First-principles data

crystal; space group; system; theory; remark; top zone-centre optical mode [cm^-1]; experimental value
AgPN₂; I4̄2d; -; BLYP; without LO-TO splitting; 1008; -
SbSeCl; C2/m; +3% biaxial strain in the (100) plane; DFT-LDA; without LO-TO splitting; 220; -
ordered RbCl₀.₂₅Br₀.₇₅; Pm3̄m; -; BEEF-vdW; without LO-TO splitting; 94; -
SnGe8Pb3; Pmm2; at 1 GPa; r²SCAN; without LO-TO splitting; 259; -
ordered SnS₁.₅Te₀.₅; P3̄m1; +1% biaxial strain in the (0001) plane, other dimensions held; rVV10; without LO-TO splitting; 271; -
MgC₂; P4₂/mnm; -; rev-vdW-DF2; without LO-TO splitting; 1924; -
La₆SbAs₃Se₂; C2; -; r²SCAN; without LO-TO splitting; 174; -
Hf₂CoN; Cmcm; -; PET-OMat-S (machine-learned potential); without LO-TO splitting; 498; -
Cd₃BAsO₃; P6₃/mmc; -; GGA-PBEsol; without LO-TO splitting; 1266; -
Ge4S5Se3; Pm; on the lattice of Pt4S5Se3; r2SCAN+D3(BJ); without LO-TO splitting; 355; -
MgCu₂GeTe₃Se; Cm; on the lattice of MgCu2SiTe3Se; r²SCAN; without LO-TO splitting; 284; -
FrAu₂CuSe₂; C2/m; on the lattice of FrAu2CuS2; GGA-PBEsol; without LO-TO splitting; 312; -
SrPb₂Te₃; P3̄m1; -; GGA-PBEsol; without LO-TO splitting; 136; -
Al4Sn; I4/m; -; r²SCAN; without LO-TO splitting; 278; -
AlB₂; P6/mmm; -; MACE-MPA-0 (machine-learned potential); without LO-TO splitting; 638; highest zone-centre phonon 980 cm⁻¹ (hexagonal AlB2-type, Raman scattering)
Sc₂HfN₃; Immm; -; HSE; without LO-TO splitting; 581; -
PbCO₂Cl; C2/m; -2% biaxial strain in the (010) plane; GGA-PBEsol; without LO-TO splitting; 1627; -
CdZnGeSe₄; I4̄; +2.4% uniaxial strain along [100], other dimensions held; r²SCAN; without LO-TO splitting; 275; -
SrMg₂Cu; R3m; -; SevenNet-l3i5 (machine-learned potential); without LO-TO splitting; 270; -
KZnSH; R3̄m; -; GGA-PBEsol; without LO-TO splitting; 1659; -
Pd10ZnCd; C2/m; -; GGA-PBEsol; without LO-TO splitting; 227; -
ZrSi₂CGe₂; Imm2; +3% biaxial strain in the (100) plane, other dimensions held; GGA-PBEsol; without LO-TO splitting; 795; -
In₂AlGa₃As₆; P1; on the lattice of In2AlGa3P6; GGA-PBEsol; without LO-TO splitting; 410; -
2H-WSe₂; P6₃/mmc; -; r2SCAN+D3(BJ); without LO-TO splitting; 311; highest zone-centre phonon 310 cm⁻¹ (resonant Raman scattering)
In6SbAs5; Cm; -; r²SCAN; without LO-TO splitting; 248; -
OsPt₅; Cmmm; -; HSE; without LO-TO splitting; 194; -
BaTiPb₂O₆; P4mm; -; PBEsol0; without LO-TO splitting; 828; -
Sc₆Sn₂C; P3̄m1; -; MACE-MPA-0 (machine-learned potential); without LO-TO splitting; 478; -
Cd4ZnSeTe4; I-4m2; -2.25% biaxial strain in the (001) plane, other dimensions held; r²SCAN; without LO-TO splitting; 194; -
InGaSe₂Te; Cm; -; r2SCAN+D3(BJ); without LO-TO splitting; 300; -
RbHgAuS₂; Cmme; -; HSE; without LO-TO splitting; 335; -
ZrAgGe₂; P4/nmm; -; GGA-PBEsol; without LO-TO splitting; 228; -